A sheet of SnSSe in P-3m1 (1 layer) was studied in DFT (LDA) (remark: doubtful), where its ionization energy equals 6.49 eV.
Within HSE06@PBE, an alpha-cristobalite germanium oxide(0 0 1) slab in P4_12_12 (7.2 Å film) is found to have an ionization energy of 9.37 eV.
The (11-20) face of YAlO3 (yttrium monoaluminate) in R-3c (10.6 Å film) was studied in DFT (LDA), where its ionization energy equals 6.84 eV.
A 2D sheet of SnO2 (tin(IV) oxide) was studied in PBE+D3(BJ), where its ionization energy equals 8.66 eV.
Within PBE+D3(BJ), a 2D sheet of Bi2BrI2Cl3 (remark: doubtful) is found to have an ionization energy of 7.05 eV.
A 2D sheet of orthorhombic germanium(II) sulfide (3 layers) was studied in PBE0@PBE, where its ionization energy equals 5.75 eV. When GeS (orthorhombic (GeS-type, Pnma)) is measured, the ionisation energy is 5.7 eV (photoemission).
a B4 zinc monoxide(10-10) slab (11.4 Å film) was studied in DFT (LDA), where its ionization energy equals 6.15 eV. When the (10-10) surface of ZnO (P63mc) is measured, the ionisation energy is 7.82 eV ((10-10) face).
Within HSEsol, a 2D sheet of InBr3 (indium tribromide) is found to have an ionization energy of 8.17 eV.
Within PBE+D3(BJ), a 2D sheet of InGaS2 in R3m (1 layer) (remark: doubtful) is found to have an ionization energy of 6.55 eV.
A 2D sheet of SnBiSbTe4 in R3m (2 layers) was studied in r2SCAN+rVV10 (remark: doubtful), where its ionization energy equals 4.94 eV.
a GaInAsSb(11-20) slab in P3m1 (6.6 Å film) was studied in MS2, where its ionization energy equals 5.18 eV.
Within DFT-PBEsol, a 2D sheet of Y3BiO4Cl4 (remark: doubtful) is found to have an ionization energy of 6.44 eV.
a PbSnSeTe(11-20) slab in R3m (8.8 Å film) was studied in HSE06@PBE, where its ionization energy equals 4.80 eV.
a CsRbI2(11-20) slab in R-3m (10.8 Å film) was studied in DFT-PBE, where its ionization energy equals 5.22 eV.
a GeSi3C4(0 1 0) slab in Cm (7.1 Å film) was studied in DFT-PBE, where its ionization energy equals 4.97 eV.
Within PBE+D3(BJ), a 2D sheet of 4H-stannic sulfide in P6_3mc (1 layer) is found to have an ionization energy of 6.75 eV. As measured, SnS2 (P-3m1) has an ionisation energy of 6.44 eV (single crystal, 300 K, slight surface contamination, possible band bending, XPS).
a GeSc2SeTe3(0 1 0) slab in Imm2 (5.9 Å film) was studied in DFT-PBE, where its ionization energy equals 4.73 eV.
A (110)-oriented slab of NaCl (common salt) (about 8 Å thick) was studied in LAK, where its ionization energy equals 6.78 eV.
Within DFT-PBEsol, a Li4WO4(1 0 1) slab in I4/m (8.7 Å film) is found to have an ionization energy of 2.18 eV.
Within rSCAN, a 2D sheet of GeSSe (remark: doubtful) is found to have an ionization energy of 5.75 eV.
a chalcopyrite AGS(1 1 0) slab (8.0 Å film) was studied in HSE06@PBE, where its ionization energy equals 6.77 eV.
an YScN2(0 1 0) slab in C2/m (8.3 Å film) was studied in PW91, where its ionization energy equals 2.94 eV.
Within DFT-PBE, the (10-10) surface of wurtzite GaN in P63mc (8.4 Å film) is found to have an ionization energy of 5.65 eV. When GaN (P63mc) is measured, the ionisation energy is 7.5 eV (p-type; sum of electron affinity and band gap).
Within PBEsol+D3, a 3C-carborundum(1 1 0) slab in F-43m (6.2 Å film, hydrogen-capped) is found to have an ionization energy of 5.13 eV.